Computed values

DFT-PBEsol gives RhAl$_{3}$S$_{6}$ (R$\bar{3}$, No. 148) (remark: doubtful) a mean high-frequency relative permittivity of 11.39 and a n$_{avg}$ (long-wavelength limit, mean over directions) of 3.375. PET-MAD-S 1.6 (machine-learned potential) gives NbAs (I4$_{1}$md, No. 109) (-1.2% biaxial strain in the (100) plane) a softest optical mode frequency at q = 0 (negative if unstable) of 148.9 cm-1. DFT-PBEsol predicts that L12 Ni$_{3}$Co (+0.8% biaxial strain in the (001) plane) has an average volume per atom of 10.5 A^3/atom. PET-OMat-S (machine-learned potential) gives RbY$_{2}$TlS$_{4}$ (P$\bar{6}$m2, No. 187) a formation energy per atom of -1.70 eV/atom. SCAN gives TiNi$_{5}$ (Cmmm, No. 65) a density of states within about 0.2 eV of the Fermi energy of 1.039 states/eV per atom. PET-OMAD-S (machine-learned potential) gives Hf$_{2}$In (P6$_{3}$/mmc, No. 194) a formation energy per atom of -0.17 eV/atom. SevenNet-0+D3(BJ) (machine-learned potential) predicts that Mg$_{4}$CdZnO$_{6}$ (P$\bar{3}$m1, No. 164) has a formation energy per atom of -2.31 eV/atom. DSH gives CsTiO$_{6}$Br (P312, No. 149) (on the lattice of CsTiO6I) a calculated direct band gap of 4.315 eV. DFT-r2SCAN predicts that WGeSi (P4/mmm, No. 123) has a calculated E$_{gap}$ of 0.00 eV. r²SCAN+SOC predicts that Sn$_{2}$Mo$_{2}$SSe$_{7}$ (P3m1, No. 156) (on the lattice of Ti2Mo2SSe7) has a density of states within about 0.4 eV of the Fermi energy of 0.303 states/eV per atom. rev-vdW-DF2 gives Nb$_{2}$Se (P4/nmm, No. 129) a bulk modulus B$_{0}$ of 80 GPa. DFT-PBEsol gives MoAgZn$_{2}$ (P4/mmm, No. 123) a resistivity–mean free path product in the basal plane of 10.47 10⁻¹⁶ Ω m² and a bulk resistivity × MFP, c direction of 13.75 10⁻¹⁶ Ω m². HISS predicts that Sn$_{3}$NO$_{4}$F$_{3}$ (R3, No. 146) (at 2.5 GPa) has a softest optical mode frequency at q = 0 (negative if unstable) of 52.23 cm-1. PBEsol on HSE06 bands + spin-orbit coupling predicts that Al$_{2}$NP (Pmc2$_{1}$, No. 26) has an orientation-averaged electron mobility at room temperature of 797.1 cm2/V·s, an electron mobility parallel to the applied stress at room temperature of 737.9 cm2/V·s, an electron mobility μ$_{e}$ at room temperature averaged over directions normal to the stress axis of 826.7 cm2/V·s, a hole mobility μ$_{h}$ at room temperature (averaged over directions) of 116.4 cm2/V·s, a 300 K mobility of holes in the loading direction of 13.32 cm2/V·s and a μ$_{p}$ (⊥ stress, avg., 300 K) of 168.0 cm2/V·s. DFT-HSE06 predicts that Ga$_{3}$In$_{2}$N$_{4}$Sb (Imm2, No. 44) has an average volume per atom of 17.0 A^3/atom. DFT-PBEsol predicts that Mo$_{4}$Pt$_{3}$Ag (Cmm2, No. 35) (remark: without LO-TO splitting) has a maximum zone-center phonon frequency (no LO-TO splitting) of 235 cm-1. DFT-r2SCAN predicts that IrRh$_{5}$Si$_{4}$ (C2/m, No. 12) has a density ρ of 9.819 g/cc, an avg. NN distance r$_{NN}$ of 2.402 Å, an a-axis length of 12.29 Å, a lattice parameter b of 3.962 Å, a unit-cell parameter c of 6.858 Å and an interaxial angle β in the conventional cell of 123.9 deg. DFT-r2SCAN predicts that Cs$_{2}$TeCl$_{4}$I$_{2}$ (I4/m, No. 87) has an average volume per atom of 37.8 A^3/atom. SevenNet-0 (machine-learned potential) predicts that ZnCdH$_{2}$O$_{2}$F$_{2}$ (Pm, No. 6) has an isotropic shear modulus μ (Hill approximation) of 18.64 GPa, a Hill Young's modulus E$_{H}$ of 51.88 GPa, a Poisson's ratio (Voigt–Reuss–Hill average) of 0.392, a longitudinal sound speed in the polycrystalline material of 4.651 km/s, a v$_{t}$ (polycrystal) of 1.964 km/s and an elastic Debye temperature θ$_{D}$ of 299.8 K. PET-OMat-S (machine-learned potential) gives Ir$_{2}$CoAl$_{3}$ (P4/mmm, No. 123) a bulk modulus B$_{0}$ of 209 GPa. r²SCAN+rVV10 gives K$_{2}$FeGeTe$_{4}$ (I$\bar{4}$2m, No. 121) (+1% uniaxial strain along [001]) a max. atomic spin moment m$_{s}$ of 3.509 μ_B, a strain-induced change in total energy of 0.584 meV per atom and an axial stress under uniaxial loading (tensile positive) of 0.596 GPa. DFT-PBEsol predicts that Sr2NF (R-3m) has a softest optical mode frequency at q = 0 (negative if unstable) of 106.9 cm-1, a mean high-frequency relative permittivity of 4.765, an average κ$_{L}$ at room temperature of 2.233 W m⁻¹ K⁻¹, a lattice thermal conductivity perpendicular to the c axis at room temperature of 2.815 W m⁻¹ K⁻¹, a c-axis κ$_{lat}$ at room temperature of 1.068 W m⁻¹ K⁻¹ and an isotropic average of the lattice thermal conductivity tensor at room temperature in the absence of isotopic disorder of 2.235 W m⁻¹ K⁻¹. PET-MAD-S 1.6+D3(BJ) (machine-learned potential) gives SbNbO4 (Cmc21) (+0.8% biaxial strain in the (001) plane) an average volume per atom of 13.8 A^3/atom. Experiment gives unstrained SbNbO4 (Pna21) a volume of 13.47 Å³/atom (diffraction). GW (G₀W₀@r²SCAN) gives Ba$_{2}$AuO$_{2}$F (R$\bar{3}$m, No. 166) (on the lattice of Ba2AgO2F) a calculated direct band gap of 3.877 eV.